First-principles data

| Compound | Space group | Case | Method | Remark | Result | experiment |
|---|---|---|---|---|---|---|
| Fe4CoIn2 | R-3m | -1.5% uniaxial strain along [0001] | PBEsol | - | volume 13.3 Å³ per atom | - |
| PtV2Se6 | C2/m | spins alternating (010) planes | HSE06+D3(BJ) | - | calculated band gap 0.00 eV | - |
| Ga1 Hf4 In1 | Cmmm, #65 | - | PET-MAD-S 1.6 (machine-learned potential) | - | energy of formation -0.25 eV per atom | - |
| O6 Sn1 Sr2 Zr1 | P4/mmm, #123 | - | evGW0@r2SCAN | - | calculated smallest direct gap 5.327 eV; median energy of the optical transitions 11.05 eV | - |
| B3 beryllium selenide | - | (111) in-plane biaxial strain of -2% | r2SCAN | - | volume 16.7 Å³ per atom | - |
| Bi1 In2 Te1 | R-3m, #166 | - | r2SCAN | - | calculated band gap 0.00 eV | - |
| Al2 Ga3 N4 Sb1 | Cm, #8 | (001) in-plane biaxial strain of +1% | PBEsol | - | longest distance from N to its first shell of neighbours 2.062 Å; strain normal to the (001) plane -1.008 % | - |
| O6 Ru2 Sr1 | P-31m, #162 | (11-20) in-plane biaxial strain of +0.75% | r2SCAN | - | volume 13.8 Å³ per atom | - |
| Ba7 N2 Sc3 | I4/mmm, #139 | cell parameters taken from Ba7Bi3N2 | PBEsol | - | density of states within about 0.4 eV of the Fermi level 1.751 states/eV per atom | - |
| Al5 P1 Sb4 | R3m, #160 | (0001) in-plane biaxial strain of +1% | r2SCAN+rVV10 | - | calculated smallest direct gap 0.612 eV | - |
| Ca4GeTe2S3 | C2 | -2.4% uniaxial strain along [100] | r2SCAN0 | - | calculated band gap 3.34 eV | - |
| Mg4Zr4CuPd7 | Cm | - | r2SCAN | - | density 7.441 g/cm³; mean distance to the nearest neighbour 2.680 Å; lattice constant a 18.55 Å; lattice constant b 4.399 Å; lattice constant c 7.624 Å; β of the conventional cell 114.3 ° | - |
| Gd2 Ge1 Ni8 Pb1 | Immm, #71 | - | HSE06 | - | density of states within about 0.4 eV of the Fermi level 0.431 states/eV per atom; spin polarisation near the Fermi level 4.84 %; largest spin moment on one atom 7.061 μB | - |
| O7 Sr1 Ti3 | P21/m, #11 | uniaxial [100] strain of +1% | r2SCANh | - | calculated smallest direct gap 4.071 eV | - |
| La1 N2 O1 Ta1 | Fmmm, #69 | (001) in-plane biaxial strain of -1.5% | PET-MAD-S 1.6+D3(BJ) (machine-learned potential) | - | volume 12.7 Å³ per atom | - |
| Co1 Pd6 Si7 | P4/mmm, #123 | - | PET-OMat-S (machine-learned potential) | without LO-TO splitting | top optical phonon 367 cm⁻¹ | - |
| Hf1 Nb2 S8 Ta1 | C2/m, #12 | (100) in-plane biaxial strain of +1% | r2SCAN | - | density of states within about 0.4 eV of the Fermi level 0.377 states/eV per atom | - |
| Cu5 Ir3 | P4mm, #99 | - | SevenNet-l3i5 (machine-learned potential) | - | bulk modulus 162 GPa | - |
| BeAg2VSe4 | I-4 | - | PBEsol | - | volume 22.0 Å³ per atom | - |
| Hf1 O2 Se2 Zr1 | Pmm2, #25 | P = 2 GPa | HSE06@PBE | - | calculated smallest direct gap 1.837 eV | - |
| Fe2 Mn1 | P-3m1, #164 | - | LDA | - | density of states within about 0.2 eV of the Fermi level 1.435 states/eV per atom; mean Fermi velocity 2.612 10⁵ m/s; spin polarisation near the Fermi level 18.42 %; shear modulus (Hill average) 100.3 GPa; Young's modulus (Hill average) 266.0 GPa; elastic constant C11 442.4 GPa | - |
| S1 Te3 Zn4 | P-43m, #215 | - | LDA | - | hole mass (harmonic mean over directions) 0.203 m_e | - |
| carbon dioxide | P42/mnm, #136 | P = 6 GPa | r2SCAN+D3(BJ) | - | volume 10.7 Å³ per atom | CO2 (Pa-3) at ambient pressure: volume 14.82 Å³/atom (150 K, diffraction) |
| Hf1 La2 Pt4 Sc2 Zr1 | C222, #21 | - | PET-MAD-S 1.6 (machine-learned potential) | - | volume 22.9 Å³ per atom | - |
| YIrSi3 | I4mm | - | optB88-vdW | - | density of states within about 0.2 eV of the Fermi level 0.288 states/eV per atom | - |
| La2AsTe | P63/mmc | - | HSE06 | - | energy of formation -1.87 eV per atom | - |
| As1 B1 Mn1 O1 | Pmc21, #26 | P = 3 GPa | HSE06 | - | largest spin moment on one atom 4.046 μB | - |
| scandium phosphide | P63/mmc, #194 | NiAs-type input structure | PBEsol | - | volume 18.8 Å³ per atom | ScP (Fm-3m): volume 18.74 Å³/atom (diffraction) |
| Ir1 Ta1 | Pnma, #62 | - | r2SCAN+rVV10 | - | calculated band gap 0.00 eV | - |
| As2SO2 | C2 | - | GLLB-SC | - | calculated smallest direct gap 4.664 eV | - |
| In1 La4 O12 Sc3 | P-1, #2 | - | MACE-MPA-0 (machine-learned potential) | without LO-TO splitting | top optical phonon 609 cm⁻¹ | - |
| Ti2MoRh | Fm-3m | on the lattice of Ti2MoCo | r2SCAN | - | density of states within about 0.2 eV of the Fermi level 0.831 states/eV per atom; mean Fermi velocity 3.821 10⁵ m/s | - |